Simulation summary

Crystal	Space group	System	Method	Remark	Result	expt.
DyAgTe2	P-421m	-	r²SCAN and r²SCAN+rVV10	signs depend on the cell's orientation	bare electronic contribution to r41 0.13 pm/V; bare electronic contribution to r63 0.12 pm/V	-
V6C5	P3112	at 300 kelvin	DFT (r2SCAN)	metallic, and in good metals electrons carry most of the heat; the lattice part leaves out scattering by electrons, so may be too high	electronic thermal conductivity at room temperature from the Wiedemann–Franz law (PBEsol) 13 W m-1 K-1; κ_ph ∥ a 50 W m-1 K-1; κ_lat (b axis) 50 W m-1 K-1; lattice thermal conductivity κ_l in the c direction 43 W m-1 K-1	-
thiospinel CoRh2S4	Fd-3m	-	DFT (r2SCAN)	-	F_vib(50 K) 47 meV atom⁻¹; F_vib(100 K) 45 meV atom⁻¹; F_vib(200 K) 34 meV atom⁻¹; F_vib(298 K) 14 meV atom⁻¹; F_vib(600 K) -89 meV atom⁻¹; F_vib(1000 K) -283 meV atom⁻¹	-
ordered HfSe1.5S1.5	Pm	valence-band holes	r²SCAN + SOC	The undoped crystal's own electrons and holes change the coefficient by 10 μV/K or more up to 10¹⁸ per cm³ at 600 K and up to 10¹⁹ at 900 K, and the second set's often at heavier doping and lower temperature too. Those values hang on the gap, and on giving electrons and holes the same relaxation time. r2SCAN usually makes a gap too narrow. HSE06 gives these bands a gap of 1.21 eV	600 K Seebeck coefficient when doped to 1e+18 carriers per cubic centimeter 556 uV/K; 600 K Seebeck coefficient when doped to 1e+19 carriers per cubic centimeter 369 uV/K; 600 K Seebeck coefficient when doped to 1e+20 carriers per cubic centimeter 178 uV/K; 600 K Seebeck coefficient when doped to 1e+21 carriers per cubic centimeter 48 uV/K	-
ZnMnTi(PO4)3	Cc	at 300 kelvin	r²SCAN+U	-	cubic anharmonic force as a percentage of the harmonic force at classical thermal displacements 13; 100 × τ_4ph⁻¹/τ_total⁻¹ for heat-carrying modes 23; percent of lattice heat conduction due to interband phonon tunneling 70	-
SrCeN2	R-3m	-	DFT (r2SCAN)	-	square root of the per-axis mean-square displacement (MSD) of Sr at 298 K 0.081 Å; square root of the per-axis mean-square displacement (MSD) of Ce at 298 K 0.065 Å; square root of the per-axis mean-square displacement (MSD) of N at 298 K 0.093 Å	-
SrSeO4	Cmcm	-	DFT (r2SCAN)	-	rms displacement of Sr along the a axis at 298 K 0.108 Å; root mean square displacement (RMSD) of Sr along the crystallographic b axis at 298 K 0.085 Å; u_rms of Sr along c at 298 K 0.093 Å; rms displacement of Se along the a axis at 298 K 0.098 Å; root mean square displacement (RMSD) of Se along the crystallographic b axis at 298 K 0.080 Å; u_rms of Se along c at 298 K 0.093 Å	-
CoCr2O4 spinel	-	-	r²SCAN+U	without LO-TO splitting	highest optical phonon frequency at Γ 686 1/cm	highest zone-centre phonon 692 cm⁻¹ (spinel, single crystal, 10 K, Raman scattering)
chalcopyrite CuBS2	-	-	DFT (r2SCAN)	-	elastic constant C11 189 GPa; elastic constant C12 89.1 GPa; elastic constant C13 93.8 GPa; elastic constant C33 180 GPa; elastic constant C44 87.7 GPa; elastic constant C66 96.5 GPa	-
Co2MnSe4	C2/m	at 300 K	DFT (r2SCAN)	-	median v_g (heat carriers, highest-κ direction) 1.8 km/s; median τ of heat-carrying phonons along the κ_max direction 6.2 ps	-
Sn(PO4)F	Pnma	electrons in the conduction band	r²SCAN + SOC	-	300 K Seebeck coefficient when doped to 1e+18 carriers per cubic centimeter -401 uV/K; 300 K Seebeck coefficient when doped to 1e+19 carriers per cubic centimeter -211 uV/K; 300 K Seebeck coefficient when doped to 1e+20 carriers per cubic centimeter -68 uV/K	-
In2Si2O7	Fd-3m	electrons	r²SCAN + SOC	-	600 K Seebeck coefficient when doped to 1e+18 carriers per cubic centimeter -433 uV/K; 600 K Seebeck coefficient when doped to 1e+19 carriers per cubic centimeter -240 uV/K; 600 K Seebeck coefficient when doped to 1e+20 carriers per cubic centimeter -85 uV/K	-